Simulation summary

Compound  Space group  System  Functional  Remark  Result  measured
AgBiOSe  P4/nmm  (101) surface, 11.0 Å film  HSE06 hybrid DFT  -  electron affinity 4.30 eV  -
In2Ga3Sb5  I-4m2  -  HSE06 hybrid DFT  -  theoretical smallest direct gap 0.416 eV  Ga0.6In0.4Sb (alloy, F-43m): band gap = 0.4 eV (polycrystal, 300 K, electrical and optical)
Zr6PS9Te2  -  nanosheet, far configuration  r2SCAN meta-GGA  doubtful  electron affinity 4.96 eV  -
hafnium tin platinum sulfide (HfSnPtS6)  -  substitutional bismuth impurity at the platinum site (Bi_Pt) in a sheet, site fraction 1/4  WC  doubtful: it includes the strain energy of another functional's geometry  substitution energy 1.27 eV  -
niobium tungsten germanide (Nb4WGe3)  I4/mcm  (101) facet, film 11.4 angstroms in thickness  r2SCAN+SOC  -  work function 4.10 eV  -
La3Y2Au3  Immm  -  optPBE-vdW  doubtful: it includes the strain energy of another functional's geometry  formation energy -0.65 eV/atom  -
strontium chromium phosphide (SrCr2P2)  I4/mmm  substitutional zirconium impurity at the strontium site (Zr_Sr), site fraction 1/5  r2SCAN meta-GGA  -  substitution energy 2.21 eV  -
VNbCSn  P-3m1  neutral hydrogen interstitial defect (H_i), 32-site supercell  r2SCAN+SOC  -  density of states within about 0.4 eV of the Fermi level 0.572 states/eV per atom  -
intermetallic Au5Cu3Sn8  P3m1  substitutional aluminum impurity at the tin site (Al_Sn) (site 6 of 8), site fraction 1/24  DFT (PBEsol)  -  density of states within about 0.4 eV of the Fermi level 0.338 states/eV per atom  -
intermetallic YAg8  I4/mmm  -  PET-MAD-S 1.6 (machine-learned potential)  -  volume 18.6 Å³/atom  -
intermetallic Y5Ag  P4/mmm  -  r2SCAN meta-GGA  -  lattice constant a 3.575 Å; lattice constant c 14.23 Å; density 5.044 g/cm³; mean distance to the nearest neighbour 3.356 Å; mean distance from Ag to its 8 nearest neighbours 3.137 Å  -
Y6ZnSe5  C2/m  neutral Y vacancy (site 1 of 2), 36-atom cell  EV93  -  density of states within about 0.4 eV of the Fermi level 0.382 states/eV per atom  -
V3Cr2  I4/mmm  Cu substituting for Cr, 1 in 10  r2SCAN meta-GGA  -  substitution energy 0.03 eV  -
magnesium beryllium zinc oxide (MgBeZn2O4)  I-42m  -  DFT (PBEsol)  -  hole mass (harmonic mean over directions) 0.824 m_e; shear modulus (Hill average) 57.85 GPa; Young's modulus (Hill average) 154.2 GPa; elastic constant C11 204.1 GPa; elastic constant C12 128.0 GPa  -
Cd2Zn2Se3Te  Pm  Tl substituting for Cd (next to 4 Se), 12.5% Tl  HSE06 hybrid DFT  -  theoretical gap between filled and empty levels 0.206 eV; net spin moment of the cell 1 μB; largest spin moment on one atom 0.199 μB  -
magnesium peroxide (MgO2)  Pa-3  (110) facet, film 3.4 angstroms in thickness  HSE06 hybrid DFT  -  theoretical smallest direct gap 5.094 eV  MgO2 (Pa-3): optical gap = 4.41 eV (nanostructure, UV-Vis absorption)
Au2Ag  I4/mmm  (001) surface, 12.3 Å film  HSE06 hybrid DFT  doubtful: it includes the strain energy of another functional's geometry  surface energy 0.85 J/m2  -
intermetallic Mg5Sc4  I4/mmm  substitutional indium impurity at the magnesium site (In_Mg) (next to 8 Mg and 4 Sc), with 20% indium  r2SCAN meta-GGA  -  density of states within about 0.4 eV of the Fermi level 0.821 states/eV per atom  -
(10-11)-oriented intermetallic Ta7Rh6 surface  R-3m  film 4.4 angstroms in thickness  HSE06 hybrid DFT  -  theoretical band gap 0.00 eV  -
padmaite (BiPdSe)  -  (001) facet, film 6.4 angstroms in thickness  r2SCAN+SOC  -  theoretical band gap 0.30 eV  bulk BiPdSe (P213): band gap = 0 eV (a metal, no gap)
Mo5Sb4  I4/m  Si substituting for Sb, 1 in 12  DFT (PBEsol)  -  substitution energy -0.68 eV  -
(100)-oriented Mn2CaNP surface  Cmcm  film 3.6 angstroms in thickness  HSE06 hybrid DFT  doubtful: it includes the strain energy of another functional's geometry  surface energy 0.77 J/m2  -
CdSiN2  Pna21  (010) surface, 16.7 Å film  r2SCAN meta-GGA  -  surface energy 1.92 J/m2  -
intermetallic RuCuZn2  C2/m  neutral zinc-on-copper antisite (Zn_Cu), 36-atom supercell, elemental reference states  HSE06 hybrid DFT  doubtful: it includes the strain energy of another functional's geometry  formation energy 0.16 eV  -